DFT results

Within HSEsol, Mn₂Ba₂OSe₂F₂ [I4/mmm, no. 139] (alternating spin-up and spin-down (101) planes) is found to have a calculated E_g^dir of 2.949 eV and a largest atomic spin magnetic moment of 4.454 Bohr magnetons.
ordered W₀.₅Mo₀.₅S₂ [P-6m2, no. 187] (under uniaxial strain of +1.2% in the [0001] direction) was studied in LDA, where its calculated E_g^dir equals 1.621 eV. As measured, unstrained W0.5Mo0.5S2 (alloy, P63/mmc) has a smallest direct gap of 1.86 eV (300 K, A exciton transition energy, exciton binding not added).
Within r2SCAN+SOC, ordered In₀.₆Al₀.₄N [R3m, no. 160] is found to have a calculated E_g^dir of 0.726 eV. In experiments on In0.6Al0.4N (alloy, P63mc), the optical gap is 2.3 eV (film, 298 K, apparent gap, high residual carrier concentration, optical transmittance).
TiGeO₄ [P2₁/c, no. 14] (under uniaxial strain of -1.5% in the [100] direction) was studied in HSEsol, where its calculated E_g^dir equals 3.151 eV.
Within HSE06@PBE, Ga₃P₂As [Imm2, no. 44] (ε = +2.4% along [001], all other strain components zero) is found to have a calculated E_g^dir of 1.582 eV.
ordered Sn₀.₂₅Si₀.₇₅O₂ [C2, no. 5] (at p = 6 GPa) was studied in PBE0@PBE, where its calculated E_g^dir equals 5.955 eV.
W₂AlAgO₈ [P2/c, no. 13] was studied in optB88-vdW, where its calculated E_g^dir equals 2.255 eV.
Sn₃N₄ [I-43d, no. 220] was studied in HSE06@PBE, where its calculated E_g^dir equals 0.622 eV. Measurements on Sn3N4 (γ, spinel, Fd-3m) find a band gap of 1.6 eV (direct, approximate).
Within LDA, ScHO₂ [P2₁/m, no. 11] is found to have a calculated E_g^dir of 4.112 eV.
Cu2InScO4 [P-3m1] (+1.5% biaxial strain in the (11-20) plane) was studied in B3LYP, where its calculated E_g^dir equals 3.068 eV.
ordered Mg₀.₂₅Zn₀.₇₅O [Cm, no. 8] (under uniaxial strain of +3% in the [001] direction) was studied in HSE06+D3(BJ), where its calculated E_g^dir equals 2.876 eV. In the lab, Mg0.25Zn0.75O (alloy, P63mc) shows a band gap of 3.83 eV (film, optical absorption).
Within PBEsol, SnHfO₄ [Pnc2, no. 30] is found to have a calculated E_g^dir of 2.995 eV.
Within PBEsol, La2NBr3 [Ibam] (at 3 GPa) is found to have a calculated E_g^dir of 2.808 eV.
GaAlZn₃O₆ [R3m, no. 160] was studied in PBE, where its calculated E_g^dir equals 1.198 eV.
Within GW (G₀W₀@PBE), AlGa₂PAs₂ [P3m1, no. 156] ((0001) in-plane biaxial strain of +0.5%) is found to have a calculated E_g^dir of 1.417 eV.
Within HSE06@PBE, LiS [P-62m] is found to have a calculated E_g^dir of 2.556 eV.
Ag₂Ge₂O₃ [R-3m, no. 166] (at p = 3 GPa) was studied in HSE06@PBE, where its calculated E_g^dir equals 2.314 eV.
Within HSE06, rutile SnO₂ [P4₂/mnm, no. 136] is found to have a calculated E_g^dir of 2.713 eV. In the lab, it shows a band gap of 3.7 eV (rutile, 0 K).
ordered WSe₁.₅Te₀.₅ [P3m1, no. 156] (under uniaxial strain of -2% in the [11-20] direction) was studied in HSE06@PBE, where its calculated E_g^dir equals 1.864 eV.
sulvanite Cu3NbS4 [P-43m] was studied in HSE06, where its calculated E_g^dir equals 3.059 eV.
Within PBE0@PBE, AgI [Fm-3m] is found to have a calculated E_g^dir of 4.287 eV. In experiments on AgI (P63mc), the band gap is 2.8 eV.
Within PBE, ordered Si₀.₅Ge₀.₅ [Pmma, no. 51] is found to have a calculated E_g^dir of 0.602 eV.
A sheet of Ga6Te3Se2S was studied in LDA, where its calculated E_g^dir equals 1.383 eV.
A two-dimensional crystal of GeS (biaxially strained in plane by +1.5%) was studied in WC, where its calculated E_g^dir equals 2.032 eV.